Calculated properties

1. MnP-type CrAs: BEEF-vdW elastic constant C33 125 GPa, elastic constant C44 44.7 GPa, elastic constant C66 94.3 GPa
2. CeNiC2 [No. 38]: HSEsol elastic constant C33 290 GPa, elastic constant C44 132 GPa, elastic constant C66 82.0 GPa
3. NaMnF3 [No. 62]: vdW-DF2 elastic constant C33 89.7 GPa, elastic constant C44 20.3 GPa, elastic constant C66 24.3 GPa
4. Lu2O3 [No. 206]: RPBE elastic constant C33 216 GPa, elastic constant C44 72.9 GPa, elastic constant C66 72.9 GPa
5. rock-salt SmS [No. 225], 4f electrons treated as valence: B3LYP elastic constant C33 108 GPa, elastic constant C44 27.0 GPa, elastic constant C66 27.0 GPa; vs experimental value: C44 = 25 GPa (cubic)
6. alpha-Sc: DFT-PBEsol elastic constant C33 107 GPa, elastic constant C44 32.5 GPa, elastic constant C66 34.2 GPa; vs experimental value: C33 = 107 GPa (295 K, measured values compiled by Hearmon), C44 = 27.5 GPa (single crystal, 300 K), C66 = 26.8 GPa (hcp, single crystal, 298 K)
7. antifluorite Be2C: DFT (LDA) elastic constant C33 608 GPa, elastic constant C44 225 GPa, elastic constant C66 225 GPa
8. α-NbO2: HSEsol elastic constant C33 436 GPa, elastic constant C44 95.0 GPa, elastic constant C66 59.5 GPa; vs experimental value: C33 = 388 GPa (295 K, ultrasonic velocities), C44 = 94 GPa (low-temperature phase (distorted rutile), single crystal, low temperature), C66 = 57 GPa (295 K, ultrasonic velocities)